Calculated properties

Formula; Space group; Case; experimental value; Functional; Result
InGaSSe; R3m; -; -; MACE-MPA-0+D3(BJ) (machine-learned potential); bulk modulus 26 GPa
HgCd3STe3; Ima2; -; -; MACE-MPA-0 (machine-learned potential); "polycrystalline shear wave velocity 1.506 km s⁻¹; θ_D from the mean sound velocity 155.5 K"
WS2; P63/mmc; -0.8% biaxial strain in the (0001) plane; unstrained WS2 (P63/mmc): volume 17.68 Å³/atom (diffraction); PBE+D3(BJ); cell volume per atom 17.2 A^3/atom
beta-lutetium disilicate; -; -; Lu2Si2O7 (C2/m): refractive index 1.74 (Ce-doped); DFT-PBEsol; "lowest ω_opt(Γ) (< 0 if imaginary) 89.30 cm⁻¹; average high-frequency dielectric constant 3.319; n_∞ (orientational average) 1.822"